Simulation summary

- Ba2Pd4Ag3In3 (Cmmm): r²SCAN incompressibility 75 GPa
- Föppl-structure lithium peroxide: r²SCAN calculated E_g^dir 2.83 eV; vs experiment: optical gap = 3.0 eV (powder, 295 K, UV/Vis diffuse reflectance)
- PtZnGa intermetallic (F-43m, no. 216): GGA-PBEsol fully quasi-harmonic average linear thermal expansivity at 300 K using the PBEsol functional 9.8 ×10⁻⁶ K⁻¹, PBEsol thermal expansion mode cancellation ratio −α_neg/α_pos at 300 K 14 %
- BaSbBr (Pnma, no. 62): GGA-PBE average volume per atom 37.3 Å³ per atom
- SnTe2S6 (P-3, no. 147): r2SCAN+rVV10 formation energy per atom -0.14 eV/atom
- Sc2BeB2C (Pmm2, no. 25): r2SCAN+rVV10 formation energy per atom -0.70 eV/atom
- ErZnF5 (erbium zinc fluoride) (Immm, no. 71): GGA-PBEsol crystallographic density D_x 6.82 g/cm³
- K2Co2O5 (R-3m): r2SCAN+U formation energy per atom -1.20 eV/atom